Simulation summary

[r²SCAN+D4] vanadium oxytrifluoride (VOF3) (#102): volume = 13 Å³/atom; vs experiment: VOF3 (P21/c): volume = 13.02 Å³/atom (183 K, diffraction)
[r2SCAN meta-GGA] lithium metaarsenate (LiAsO3) (#161): volume = 9 Å³/atom; vs experiment: LiAsO3 (R-3): volume = 9.48 Å³/atom (diffraction)
[r2SCAN meta-GGA] KRhS2 (#166): volume = 20 Å³/atom
[r²SCAN+rVV10] ordered Cs0.5Li0.5Cl (#119): volume = 27 Å³/atom
[r²SCAN+rVV10] CuPd2Cl6 (#2): volume = 23 Å³/atom
[r²SCAN+U] Cs3NiSiO5 (#1): volume = 22 Å³/atom
[r2SCAN meta-GGA] ordered Cs0.75Li1.25MoO4 (#146): volume = 19 Å³/atom
[r2SCAN meta-GGA] ScVBO4 (Pnma): volume = 10 Å³/atom
[r²SCAN+D4] cadmium hydroxide (Cd(OH)2) (#36): volume = 10 Å³/atom; vs experiment: Cd(OH)2 (Cm): volume = 9.85 Å³/atom (diffraction)
[r2SCAN meta-GGA] Zr2Cu6P5 (#166): volume = 15 Å³/atom
[DFT (PBE)] BaGdF5 (C2/c): volume = 16 Å³/atom
[r²SCAN+U] Cs4NiO5 (#2): volume = 25 Å³/atom
[r2SCAN meta-GGA] Li9BeGe2 (#191): volume = 15 Å³/atom
[r²SCAN+U] Cs2ZnNiO4 (#82): volume = 18 Å³/atom
[DFT (PBE)] gallium phosphate (GaPO4) (#14): volume = 9 Å³/atom; vs experiment: GaPO4 (P3121): volume = 12.60 Å³/atom (173 K, diffraction)
[r2SCAN meta-GGA] W3Tc (#223): volume = 16 Å³/atom
[DFT (PBE)] PrOs4Si2 (#136): volume = 16 Å³/atom
[DFT (PBE)] cesium hexafluorogermanate (Cs2GeF6) (#225): volume = 22 Å³/atom; vs experiment: volume = 20.18 Å³/atom (diffraction)
[r²SCAN+rVV10] CeAcF6 (#11): volume = 14 Å³/atom
[r2SCAN meta-GGA] ZrVB4 (#65): volume = 9 Å³/atom
[r2SCAN meta-GGA] Cs3As (P63/mmc): volume = 49 Å³/atom; vs experiment: Cs3As (P63cm): volume = 46.77 Å³/atom (293 K, diffraction)
[r²SCAN+rVV10] RbSn2Cl5 (#140): volume = 28 Å³/atom
[r²SCAN+U] NiRuAsO6 (#149): volume = 10 Å³/atom
[r2SCAN meta-GGA] Y6OsInSn (#71): volume = 28 Å³/atom